Computed values

Experimentally, bulk ZrSe2 (1T, P-3m1) has a band gap of 1.1 eV. HSE06 hybrid DFT predicts that the (100) surface plane of ZrSe₂ [P2₁/c] (t_film = 12.8 Å) has a theoretical energy band gap of 0.96 eV. DFT (PBE) predicts that a freestanding sheet of SnBiSbTe₄ [R3m] (2 monolayers) has a theoretical energy band gap of 0.49 eV. Experimentally, bulk Ta (Im-3m) has a band gap of 0 eV (a metal, no gap). DFT (PBE) gives the (110) surface of Ta [Im-3m] (7.0 Å film) a theoretical energy band gap of 0.00 eV. rev-vdW-DF2 predicts that a freestanding sheet of TiSnSe₄ [Pmn2₁] (4 monolayers) has a theoretical energy band gap of 0.00 eV. DFT (PBEsol) predicts that NaLaZn3CdP4 [Pm] has a theoretical energy band gap of 0.51 eV. PBE0@PBE gives a (10-10) surface slab of BN (thickness: approx. 9 Å) a theoretical energy band gap of 5.95 eV. Experiment gives AlN (adamantine, P63mc) a band gap of 6.2 eV (300 K). r2SCAN meta-GGA predicts that AlN [Fm-3m] has a theoretical energy band gap of 5.40 eV. In experiments on ZrGeTe4 (Cmc21), the optical gap is 0.5 eV (roughly, an indirect gap, at room temperature, from a Tauc plot, on bulk flakes). PBE0@PBE predicts that the (110) surface plane of ZrGeTe₄ [Cmc2₁] (t_film = 3.9 Å) has a theoretical energy band gap of 2.81 eV. DFT (PBE) predicts that Ga₂Al₄SbPAs₄ [C222] has a theoretical energy band gap of 0.99 eV. In experiments on SnSe (alpha phase monolayer, staggered black-phosphorus type, Pnma), the band gap is 2.12 eV (monolayer, film, 4.2 K, scanning tunneling spectroscopy). HSE06@PBE predicts that a sheet of alpha-SnSe [Pnma] (3 layers) has a theoretical energy band gap of 1.17 eV. When bulk CdSnO3 (ilmenite, R-3) is measured, the band gap is 3.07 eV. DFT (PBE) gives the (0001) surface plane of ilmenite CdSnO₃ (t_film = 20.0 Å) a theoretical energy band gap of 1.34 eV. DFT (PBE) predicts that a freestanding sheet of PtAsBr [P3m1] (3 monolayers) (remark: doubtful: the smearing may have much effect on the result) has a theoretical energy band gap of 0.18 eV. Experiment gives bulk Ga2PAs (alloy, F-43m) a band gap of 2.0 eV (300 K). HSE06@PBE predicts that the (11-20) surface plane of Ga₂PAs [P3m1] (t_film = 7.8 Å) has a theoretical energy band gap of 2.17 eV. rSCAN gives the (010) surface plane of Si₃CSn₂ [Imm2] (t_film = 5.9 Å) a theoretical energy band gap of 0.00 eV. GW (G0W0 from PBE) predicts that RbKSn₂O₃ [R-3m] has a theoretical energy band gap of 1.63 eV. Experiment gives bulk Sc2O3 (Ia-3) a band gap of 5.9 eV (single crystal). DFT (PBEsol) gives the (11-20) surface plane of Sc₂O₃ [P-3m1] (t_film = 10.1 Å) a theoretical energy band gap of 3.10 eV.